| crystal | symmetry | method | result | expt. |
|---|---|---|---|---|
| CeCoPH | P4/nmm | DFT-r2SCAN | Drude plasma frequency 2.33 eV; root mean square (RMS) electron velocity on the Fermi surface 1.82 ×10⁵ m/s; ρ·λ 26.7 ×10⁻¹⁶ Ω m²; min. plasma freq. 2.29 eV; ω_p,max 2.41 eV; resistivity–mean free path product along the best axis 24.3 ×10⁻¹⁶ Ω m² | - |
| YAg3Al2 | Cmcm | DFT-r2SCAN | NN Ag–Al separation 2.57 Å; NN Y–Ag separation 3.07 Å | - |
| ErAu2 | I4/mmm | DFT-r2SCAN | σ_abs/V for a small spherical nanoparticle in water at λ = 400–700 nm 18 μm²/μm³; σ_abs/V for a small spherical nanoparticle in water at λ = 700–1350 nm 6.8 μm²/μm³ | - |
| ordered Ta0.4Nb0.6 | Fmmm | DFT-r2SCAN | average atomic basin volume of tantalum from Bader analysis 18.3 Å^3; average atomic basin volume of niobium from Bader analysis 17.9 Å^3 | - |
| TmB2C2 | P4/mbm | DFT-r2SCAN | ε′(633 nm) 0.99; imaginary part of the dielectric constant at a wavelength of 633 nm 6.3 | - |
| RbCa2GaO4 | Cmcm | DFT-r2SCAN | hole effective mass along the a axis 1.2 m_e; effective mass of holes in the c direction 49 m_e | - |
| Ra2AgCl6 | P21/c | r²SCAN+rVV10 | energy separation between the spin-up and spin-down valence band maxima 0.25 eV; opposite-spin CBM relative to the overall CBM 4.15 eV | - |
| Mn5Si3 | Cmmm | DFT-r2SCAN | maximum sphere-projected spin moment 2.92 μB | Mn5Si3 (P63/mcm): ordered moment 2.3 μB (for Mn, the largest of the sites' moments) |
| double perovskite LiLa2TaO6 | - | DFT-r2SCAN | K 101 GPa | - |
| Ca4BiNTe | Cmcm | r²SCAN+rVV10 shifted to the HSE06 gap | n_∞ 2.73; high-frequency dielectric constant ε_∞ 7.44; refractive index at 589 nm 3.17; zero-frequency electronic birefringence Δn(0) 0.076; optical birefringence at 589 nm 0.180; direct optical absorption onset E_onset at 1 μm⁻¹ 1.74 eV | - |
| YFeF6 | R-3 | r²SCAN+U | average volume per atom 15.8 Å³/atom | - |
| Y2PdAg3 | Pmm2 | DFT-r2SCAN | smallest silver–silver separation d_min 2.67 Å; NN Pd–Ag separation 2.69 Å; NN Y–Pd separation 3.01 Å; NN Y–Ag separation 3.07 Å | - |
| C12H30IKN6O6 | R-3 | r²SCAN+rVV10 | average QTAIM charge of K 0.89 e; average QTAIM charge of C 0.45 e; average QTAIM charge of O -1.22 e; average QTAIM charge of N -1.12 e; average QTAIM charge of H 0.28 e; average QTAIM charge of I -0.74 e | - |
| Mg5TaIr6 | Immm | DFT-r2SCAN | ρ × λ (worst axis) 15.7 ×10⁻¹⁶ Ω m² | - |
| K2SnP2O7 | P21/c | DFT-r2SCAN | average atomic basin volume of potassium from Bader analysis 20.2 Å^3; average atomic basin volume of tin from Bader analysis 27.3 Å^3; average atomic basin volume of phosphorus from Bader analysis 2.9 Å^3; average atomic basin volume of oxygen from Bader analysis 16.8 Å^3 | - |
| Mg4PtAu2 | R-3m | DFT-r2SCAN | ρ × λ (worst axis) 19.3 ×10⁻¹⁶ Ω m² | - |